Q: What does GFN1-xTB (tight binding) give for a two-dimensional crystal of cuprous iodide?
A: The harmonic mean of the directional hole effective masses is 1.849 m_0.

Q: What does SCAN give for tetragonal TiNbN$_2$ [P4/mmm] (-1.6% uniaxial strain along [001]) (remark: doubtful: the k-mesh, or the interpolation on it, may be too coarse)?
A: The density of states N(E) averaged over approximately E$_F$ ± 0.2 eV is 0.448 states/eV per atom and the average electron speed at the Fermi level is 7.905 10⁵ m/s.

Task: estimate the r²SCAN result for Cu2In3 [C2/m] (at 2.5 GPa).
Answer: density of states N(E) averaged over approximately E$_F$ ± 0.2 eV 0.332 states/eV per atom

Q: What does PBE give for TiMoN2O2 [C2/m] (-0.5% biaxial strain in the (010) plane)?
A: The E$_{strain}$ is 0.663 meV/atom and the avg. in-plane stress (+ = tension) is -1.704 GPa.

Q: What does MACE-MPA-0+D3(BJ) (machine-learned potential) give for Bi3SbTe6 [R3m] (+1% biaxial strain in the (0001) plane)?
A: The cell volume per atom is 34 Å³/atom.

Q: What does LDA give for IrPd2NiSi4 [Pm]?
A: The density of states N(E) averaged over approximately E$_F$ ± 0.2 eV is 0.227 states/eV per atom.

Task: estimate the PBEsol result for beta-molybdenum digermanide.
Answer: cell volume per atom 15 Å³/atom
As measured, MoGe2 (Pnma) has a volume of 15.65 Å³/atom (diffraction).

Task: estimate the r²SCAN result for Mo2CrN3 [R-3c] (remark: doubtful: it includes the strain energy of another functional's geometry).
Answer: energy relative to the R-3 ordering 75.60 meV/atom